Calculated properties

As1 La1 P1 (P2_1/c, monoclinic), (010) facet, 13.4 Å film; DFT-HSE06; calculated electronic band gap: 0.00 eV
Pt2 Si3 Y3 (Cmcm, orthorhombic); DFT-HSE06; calculated electronic band gap: 0.00 eV
Fe2 Ge3 Nb2 Sc2 Si1 (Cm, monoclinic); DFT-r2SCAN; calculated electronic band gap: 0.00 eV
La4Ir2Rh (C2/m), (001) surface, 12.6 Å film; DFT-r2SCAN; calculated electronic band gap: 0.00 eV
Nb2 Si1 (I4/mcm, tetragonal), (101) facet, 9.8 Å film; DFT-PBEsol; calculated electronic band gap: 0.00 eV
Ga1 In1 O6 W1 (P-42_1m, tetragonal), (100) facet, 7.0 Å film; HISS+SOC (remark: doubtful: the cells may differ in a second way, such as a distortion that only some of them made, so their differences needn't come from the stated change); calculated electronic band gap: 4.74 eV
Ge1 Hf1 Rh1 (P-62m, hexagonal), (10-10) facet, 11.3 Å film; DFT-HSE06; calculated electronic band gap: 0.00 eV
Mn3 P1 (I-4, tetragonal), (110) facet, 12.4 Å film; DFT-PBEsol (remark: doubtful); calculated electronic band gap: 0.00 eV; vs measured: bulk Mn3 P1 (I-4): band gap 0 eV (a metal, no gap)
Pd2 Sb1 Y1 (P6_3/mmc, hexagonal), (11-20) facet, 11.3 Å film; HSE03; calculated electronic band gap: 0.00 eV
CsAgBiCl6 (C2), (100) surface, 10.7 Å film; HSEsol; calculated electronic band gap: 0.00 eV
P1 Pt1 Ru1 (F-43m, cubic), (110) facet, 15.7 Å film; rMGGAC; calculated electronic band gap: 0.00 eV
Ca2 Mg1 O3 (P-3m1, trigonal); sX-LDA; calculated electronic band gap: 5.58 eV
Cu3 Sc1 Y2 (P4/mmm, tetragonal), (101) facet, 12.7 Å film; HISS; calculated electronic band gap: 0.00 eV
Pd3 Te2 (Ibam, orthorhombic), (010) facet, 21.9 Å film; HSE12; calculated electronic band gap: 0.00 eV
Co1 Ni1 Si2 (P2_1, monoclinic), (001) facet, 4.4 Å film; DFT-r2SCAN; calculated electronic band gap: 0.00 eV
MgAuBiTe3 (P21/m), (100) surface, 8.4 Å film; DFT-HSE06 (remark: doubtful: the smearing may have much effect on the result); calculated electronic band gap: 0.00 eV